r2SCAN meta-GGA predicts that AgPd2Sb (P4/mmm) has a cell volume per atom of 17.3 A^3/atom.
r2SCAN meta-GGA predicts that Sn4Ru3 (R-3m) has a lowest Γ-point phonon frequency excluding acoustic modes (imaginary reported as negative) of 87.21 cm^-1.
vdW-DF-cx predicts that IrCs4S4 (C2/m) (remark: not the ground state) has a net magnetization of 0.29 μB/atom.
DFT (PBEsol) gives Sb2AsBi (I-42d) (remark: doubtful) an electronic DOS in a window of about ±0.2 eV centered on the Fermi energy of 0.582 states/eV per atom.
r2SCAN+SOC predicts that Au6LuY (Pmm2) (-0.75% [001] uniaxial strain) has a cell volume per atom of 19.2 A^3/atom.
OFR2 predicts that AlTa12Si5C6 (P-62m) has an electronic DOS in a window of about ±0.4 eV centered on the Fermi energy of 0.351 states/eV per atom.
DFT (PBEsol) gives Nb3MoN2 (P3m1) an elastic tensor component C33 of 430.8 GPa, an elastic tensor component C44 of 105.4 GPa, a Poisson's ratio (Hill) of 0.298, a vL (polycrystal) of 7.013 km/s, a polycrystalline shear wave velocity of 3.761 km/s and a θD^el of 530.4 K.
r2SCAN meta-GGA predicts that Ni2RuCo (Pmm2) (Pmm2 configuration) has an electronic DOS in a window of about ±0.4 eV centered on the Fermi energy of 1.168 states/eV per atom, a spin polarization near EF of -32.18 % and a maximum local spin moment of 1.903 μ_B.
When unstrained TiSrO3 (Pm-3m) is measured, the volume is 11.85 Å³/atom (diffraction). optB88-vdW predicts that tausonite (TiSrO3) (ε_biax = +2.4% in the (111) plane) has a cell volume per atom of 12.6 A^3/atom.
MS-B86bl predicts that CdTa2Mo (P4/mmm) has an E_form of 0.09 eV/atom.
r2SCAN meta-GGA gives Hf2GeSiO8 (P2/m) (in the Hf2SnSiO8 lattice) a conduction-band effective mass of 0.42 m0.
r2SCAN meta-GGA predicts that L12 Rh3Ta (Pm-3m) has an E_form of -0.64 eV/atom.
vdW-DF-cx gives YFe3Ni2 (P6/mmm) a calculated electronic band gap of 0.00 eV.
MACE-MPA-0 (machine-learned potential) predicts that ordered In0.4Ga0.6As (Imm2) (ε_biax = +3% in the (001) plane) has a cell volume per atom of 26.6 A^3/atom.
PET-OMat-S (machine-learned potential) predicts that Ba2RhAu (R3m) has a cell volume per atom of 40.2 A^3/atom.
r2SCAN+SOC predicts that CuNiLaNaAs2 (P-6m2) (ε_biax = +0.8% in the (0001) plane) has a calculated electronic band gap of 0.00 eV.
r2SCAN meta-GGA predicts that LaB4C4 (P-6m2) (+1.2% biaxial strain in the (0001) plane) has a cell volume per atom of 13.3 A^3/atom.
MVS gives Au2RbPSe4 (I222) (+2.25% (001) biaxial strain, out-of-plane dimension fixed) a calculated electronic band gap of 1.74 eV.
HSE06 hybrid DFT gives HfCrNaTe4 (Cm) (AFM, alternating (010) planes) (remark: doubtful: it includes the strain energy of another functional's geometry) an energy referenced to the state obtained from a ferromagnetic (FM) initial guess of 0.01 meV per Cr atom.
HSE06 hybrid DFT predicts that Pb2Sn2SSe3 (P3m1) has a calculated electronic band gap of 1.32 eV.
r2SCAN+D3(BJ) gives Ti2NbS2Se4 (P3m1) a mass density of 4.847 g/cc, a mean nearest-neighbour distance of 2.531 Å, a cell length a of 3.424 Å, a c of 19.19 Å and a ⟨d⟩ from the Nb site to its 6 NNs of 2.495 Å.
PET-OMat-S (machine-learned potential) gives CuCoW (I4mm) an elastic tensor component C11 of 200.9 GPa, an elastic tensor component C12 of 254.6 GPa, an elastic tensor component C13 of 193.2 GPa, an elastic tensor component C33 of 265.2 GPa and an elastic tensor component C44 of 110.6 GPa.
revTPSS predicts that HgLi2GeS2Se2 (Fmm2) has an E_form of -0.71 eV/atom.
RPA@r2SCAN predicts that Pb2CaNAs (P4/mmm) has an E_form of -0.05 eV/atom.
PET-OMAD-S (machine-learned potential) gives SnIn2ZnN4 (Pm) a shear modulus (VRH average) of 55.04 GPa, a Young's modulus (Voigt–Reuss–Hill average) of 145.1 GPa, a Poisson's ratio (Hill) of 0.318, a vL (polycrystal) of 5.541 km/s, a polycrystalline shear wave velocity of 2.863 km/s and a θD^el of 391.2 K.
HSE06 hybrid DFT gives Fe8GaP4 (I4/m) a net magnetization of 1.52 μB/atom.
HSE03 predicts that Zn2SrF6 (C2/m) has a calculated electronic band gap of 6.54 eV.
BEEF-vdW gives CuAgSe6 (C2/m) (remark: doubtful: it includes the strain energy of another functional's geometry) an E_form of 0.04 eV/atom.
Experimentally, PdSe (P42/mbc) has a volume of 19.50 Å³/atom (153 K, diffraction). vdW-DF3-opt2 gives PdSe (P63/mmc) a cell volume per atom of 18.4 A^3/atom.
DFT (PBEsol) gives U2Fe2Ga (P4/mbm) an E_form of -0.18 eV/atom.
r2SCAN+D3(BJ) predicts that ZrHfSeTe5 (Pm) has a cell volume per atom of 28.5 A^3/atom.
r2SCAN meta-GGA predicts that LaAg2BiS4 (P2/m) has a conduction-band effective mass of 0.33 m0.